DFT results

formula  symmetry  case  functional  remark  ionization potential [eV]  expt.
half-Heusler niobium iron antimonide (110)  -  film thickness 4.2 Å  DFT (r2SCAN)  doubtful  4.20  -
AlN (aluminum nitride)  No. 216  (110) slab, film thickness 6.2 Å  SCAN  -  5.98  AlN (P63mc): ionisation energy = 9.5 eV (air-exposed epitaxial film, unchanged after sputter and anneal, synchrotron ARUPS)
Mo2S3Se  No. 8  isolated sheet, 2-layer slab  DFT-PBE  doubtful  5.77  -
B1 cesium chloride (001)  -  film thickness 3.4 Å  DFT-PBE  -  5.65  CsCl (Pm-3m): ionisation energy = 7.71 eV (photoelectric threshold)
AlBN2  P3m1  (11-20) surface, 5.7 Å film  vdW-DF-cx  -  5.36  -
Pb5SSe2Te2 (11-20)  No. 160  film thickness 4.4 Å  vdW-DF-C09  -  4.81  -
chalcopyrite zinc tin arsenide (110)  -  film thickness 4.1 Å  WC  -  5.15  -
In3P2Sb (100)  No. 119  film thickness 4.3 Å  PW91  -  4.74  -
hexagonal gallium telluride  -  isolated sheet, 3-layer slab  PBE+D3(BJ)  -  4.70  GaTe (C2/m): ionisation energy = 4.95 eV
Mg3Zn2HgO6  C2  (100) surface, 9.8 Å film  PBE0+D4  -  7.31  -
GeSe2Sn  No. 11  isolated sheet, layer number N = 1  HSE06@PBE  doubtful  4.51  -
chalcopyrite copper indium diselenide (110)  -  film thickness 8.1 Å  DFT (r2SCAN)  -  5.16  CuInSe2 (I-42d): ionisation energy = 5.65 eV (single crystal, (011) face, photoelectron spectroscopy)